{"compound": "monoclinic RaLaCo2O5", "space_group": "C2/m", "method": "r²SCAN+U", "remark": "One compound that might be among its lowest competing phases, Ra8Co7O21 (structure by analogy, space group Fdd2, with 72 atoms in its primitive cell), went uncalculated, so the energy above the hull may be too low", "energy above hull [meV/atom]": 0.0}
{"compound": "monoclinic Pd2Zn13", "space_group": "C2/m", "method": "r2SCAN", "mean Bader charge (Pd) [e]": -0.61, "mean Bader charge (Zn) [e]": 0.09}
{"compound": "monoclinic CsTlVCl6", "space_group": "C2", "method": "r²SCAN+U+rVV10", "electrons per atom (filled shells, Cs 5p)": 6.0, "band centre from the valence band top (filled shells, Cs 5p) [eV]": -6.90, "electrons per atom (filled shells, Tl 6s)": 1.9, "band centre from the valence band top (filled shells, Tl 6s) [eV]": -3.19, "electrons per atom (filled shells, Tl 6p)": 0.8, "electrons per atom (filled shells, V 3d)": 3.3}
{"compound": "tetragonal Sr5Zn2Sn", "space_group": "I4/mcm", "method": "r2SCAN", "electrons outside the atoms per formula unit": 0.06}
{"compound": "cubic Nb6FeAl", "space_group": "Pm-3", "method": "r2SCAN", "remark": "metallic, and in good metals electrons carry most of the heat", "bulk over shear modulus": 2.10, "longitudinal sound speed [km/s]": 5.95, "transverse sound speed [km/s]": 3.21, "mean sound speed [km/s]": 3.59, "Debye temperature [K]": 415, "minimum lattice thermal conductivity [W/(m K)]": 1.0}
{"compound": "tetragonal MgPt2Ga", "space_group": "I4/mmm", "method": "r2SCAN", "formation energy [eV/atom]": -0.80}
{"compound": "cubic MgZrIrAl", "space_group": "F-43m", "method": "HSE06", "computed band gap [eV]": 1.43}
{"compound": "Y4IrGe8", "space_group": "Pmm2", "method": "r2SCAN", "reflectance (450 nm) [%]": 46, "reflectance (550 nm) [%]": 46, "reflectance (633 nm) [%]": 48, "reflectance (650 nm) [%]": 49}
{"compound": "cubic In4SnSe4", "space_group": "Pa-3", "method": "r²SCAN+rVV10", "mean Bader charge (In) [e]": 0.84, "mean Bader charge (Sn) [e]": -0.08, "mean Bader charge (Se) [e]": -0.82}
{"compound": "Li3TbBi2", "space_group": "P-3m1", "method": "r2SCAN", "elastic constant (C11) [GPa]": 92.0, "elastic constant (C12) [GPa]": 17.2, "elastic constant (C13) [GPa]": 19.0, "elastic constant (C33) [GPa]": 82.6, "elastic constant (C44) [GPa]": 33.2, "elastic constant (C14) [GPa]": -15.0}
{"compound": "BaLaGe", "space_group": "Cmcm", "method": "r2SCAN", "formation energy [eV/atom]": -0.63}
{"compound": "triclinic MnC6H2O4N2·2H2O", "space_group": "P-1", "measured": "volume 10.04 Å³/atom (293 K, diffraction)", "method": "r²SCAN+rVV10", "volume [Å³/atom]": 9.4}
{"compound": "monoclinic Mg2In2Sn", "space_group": "C2/c", "method": "r2SCAN", "volume [Å³/atom]": 25.4}
{"compound": "hexagonal Zr3O", "space_group": "P6_322", "method": "r2SCAN", "mean interband ε2 from 800 to 2500 nm": 33}
{"compound": "orthorhombic Co6Ni5Ir", "space_group": "Cmmm", "method": "r2SCAN", "site moments (Ir) [μB]": 0.74}
{"compound": "tetragonal ordered ZrNiCuIn0.5Al0.5", "space_group": "P-4m2", "method": "r2SCAN", "elastic constant (C11) [GPa]": 238, "elastic constant (C12) [GPa]": 83.6, "elastic constant (C13) [GPa]": 119, "elastic constant (C33) [GPa]": 203, "elastic constant (C44) [GPa]": 75.8, "elastic constant (C66) [GPa]": 40.4}